According to OFR2, Ir1 Ni4 W1 [F4̄3m] (remark: doubtful: it includes the strain energy of another functional's geometry) has an energy of formation of -0.10 eV per atom.
At the PBEsol level, As4 Hf3 O2 Zr1 [Amm2] shows a density of states within about 0.2 eV of the Fermi level of 0.156 states/eV per atom.
At the HISS level, RhSn4 [P3121] (at 2 GPa) shows a calculated band gap of 0.00 eV.
At the MACE-MPA-0 (machine-learned potential) level, Sc4PtNi2Ga [R-3m] shows a bulk modulus of 102 GPa.
According to HSE06, Co1 Mn1 Ni8 Pd2 [I4mm] has a density of states within about 0.4 eV of the Fermi level of 0.382 states/eV per atom, a spin polarisation near the Fermi level of -38.24 % and a largest spin moment on one atom of 4.030 μB.
At the PBEsol level, As4 Te1 Y5 [Immm] shows a density of states within about 0.2 eV of the Fermi level of 0.183 states/eV per atom.
At the HSE06 level, Ag2 F3 [R3̄c] (started as R-3) (remark: doubtful: it includes the strain energy of another functional's geometry) shows an energy of formation of -1.00 eV per atom.
At the r2SCAN level, antiperovskite Ba3SnO [Pm-3m] shows a volume of 32.7 Å³ per atom. Experimentally, it has a volume of 32.34 Å³/atom (diffraction).
At the optB86b-vdW level, C6 Cr1 Nb2 Ta3 [P3m1] (-1.5% uniaxial strain along [1-100]) shows a density of states within about 0.4 eV of the Fermi level of 0.403 states/eV per atom, a spin polarisation near the Fermi level of 15.53 % and a largest spin moment on one atom of 1.708 μB.
According to WC, Fe (iron) [Fm3̄m] (+1% uniaxial strain along [111]) (remark: doubtful: differences from other cells or methods may come from unequal k-meshes, smearings or other settings) has a net moment of 0.40 μB per atom. Experiment gives unstrained Fe (α, bcc) a saturation moment per atom of 2.2 μB (low temperature).
At the PBEsol level, C1 Ga1 Re2 [P6₃/mmc] shows a volume of 12.3 Å³ per atom.
According to PBEsol, As1 B1 In6 P2 Sb4 [Cm] has a volume of 27.9 Å³ per atom.